First-principles data

Within HSE06+D3(BJ), B3 aluminium phosphide is found to have a calculated electronic band gap of 2.30 eV. Measurements on it find a band gap of 2.52 eV (zincblende, 300 K, indirect).
MoSi2-type Al2Os (+1% biaxial strain in the (110) plane, other dimensions held) was studied in DFT (LDA), where its energy difference ΔE with respect to the unstrained lattice equals 4.222 meV per atom and its direction-averaged in-plane stress σ_ip (positive for tension) equals 4.914 GPa.
Within PBE+D2, Al2N3Sc (P3m1) (+2% uniaxial strain along [0001]) is found to have a calculated electronic band gap of 2.95 eV.
Within DFT (LDA), CaCAs2 (R-3m) (remark: doubtful) is found to have a conduction-band effective mass of 0.95 m_e.
Within DFT (LDA), MgGeN2 (magnesium germanium nitride) (P3m1) (remark: without LO-TO splitting) is found to have an ω_max(Γ) of 826 1/cm.
Within DFT-PBE, rock-salt yttrium monoselenide (Fm-3m) is found to have a volume per atom of 24.0 Å3/atom. Experiment gives it a volume of 23.19 Å³/atom (diffraction).
Within rigid-ion Morse (force field), rock-salt magnesia (-1% biaxial strain in the (111) plane) is found to have an energy difference ΔE with respect to the unstrained lattice of 2.101 meV per atom and a direction-averaged in-plane stress σ_ip (positive for tension) of -3.590 GPa.
Within MACE-MPA-0 (machine-learned potential), rock-salt zirconium mononitride (Fm-3m) is found to have a volume per atom of 12.2 Å3/atom. In the lab, it shows a volume of 11.99 Å³/atom (diffraction).
Within SevenNet-l3i5 (machine-learned potential), Na2BeO2 (sodium beryllate) (I4/mmm) is found to have a K_0 of 48 GPa.
P2Rh2Sr (I4/mmm) was studied in DFT (r2SCAN), where its average DOS within approximately ±0.2 eV of the Fermi level equals 0.577 states/eV per atom, its direction-averaged Drude plasma frequency equals 4.377 eV, its in-plane Drude plasma frequency equals 4.522 eV, its c-axis Drude plasma frequency equals 4.073 eV, its direction-averaged resistivity scaling figure of merit (ρ_0λ) equals 13.81 10⁻¹⁶ Ω m² and its in-plane ρλ product equals 12.61 10⁻¹⁶ Ω m².
NiAs-type CuSn (+2% uniaxial strain along [0001]) was studied in DFT-PBE, where its average DOS within approximately ±0.2 eV of the Fermi level equals 0.333 states/eV per atom and its Fermi velocity averaged over the Fermi surface equals 11.46 10⁵ m/s.
MgSe2Zn (P3m1) (-1.5% biaxial strain in the (0001) plane, other dimensions held) was studied in revTPSS, where its conduction-band effective mass equals 0.15 m_e.
Within DFT-PBEsol, cubic boron arsenide (F-43m) (+1.5% biaxial strain in the (001) plane) is found to have a volume per atom of 13.9 Å3/atom. Experimentally, unstrained BAs (F-43m) has a volume of 13.63 Å³/atom (diffraction).
Within PBEsol on HSE06 bands + SOC, Mg3ZnO4 (P4/mmm) (-0.8% biaxial strain in the (001) plane) is found to have a mean mobility of electrons over crystal directions at 300 K of 246.1 cm²/(V s), an average electron mobility μ_e parallel to the strain plane at 300 K of 257.2 cm²/(V s) and an out-of-plane electron mobility at 300 K under in-plane strain of 223.9 cm²/(V s).
Within rev-vdW-DF2, HfN4Nb2Zr (P-6m2) (remark: doubtful: it includes the strain energy of another functional's geometry) is found to have an enthalpy of formation of -1.60 eV atom⁻¹.
B6Nb2V (R-3m) was studied in DFT-PBE, where its volume per atom equals 8.9 Å3/atom.